DFT results

Crystal & Symmetry & System & observed & Method & Remark & Average electron effective mass [m_0] \\
\hline
ZnGeO₂ & Cm & lattice fixed to that of SnGeO₂ & - & rev-vdW-DF2 & - & 0.18 \\
ordered W₀.₅Mo₀.₅Se₂ & - & ultrathin sheet, biaxial in-plane strain ε = +1% & - & PBE & - & 0.43 \\
Al7GaP4As4 & Pmm2 & - & - & PBE & - & 0.31 \\
PF₄Cl & P4/nmm & - & - & PBE & - & 0.68 \\
calcium zinc fluoride (Ca₂ZnF₆) & Immm & - & - & PBEsol & - & 0.61 \\
ordered AlAs₀.₅Sb₀.₅ & P4̄m2 & - & - & PBEsol & - & 0.13 \\
K2TaNbO6 & R3m & at 4 GPa & - & PBEsol & - & 0.42 \\
ordered Ge₁.₅Si₁.₅N₄ & Imm2 & - & - & PBE & - & 0.38 \\
arsenic telluride (As₂Te₃) & C2/m & +1.6% uniaxial deformation along [100] & unstrained As2Te3 (C2/m): electron mass 0.36 m_e (300 K) & LDA & doubtful: the gap is so narrow that the bands may be inverted & 0.16 \\
In₂GeSiO₇ & Cm & - & - & PBEsol & - & 0.30 \\
Li2ZrWO6 & R3 & - & - & PW91 & doubtful & 1.41 \\
alpha-gallium oxide & R3̄c & uniaxial [0001] strain of +2%, laterally clamped & Ga2O3 (alpha (corundum, rhombohedral), R-3c): electron mass 0.316 m_e (film, along c, infrared ellipsometry) & PBEsol & - & 0.22 \\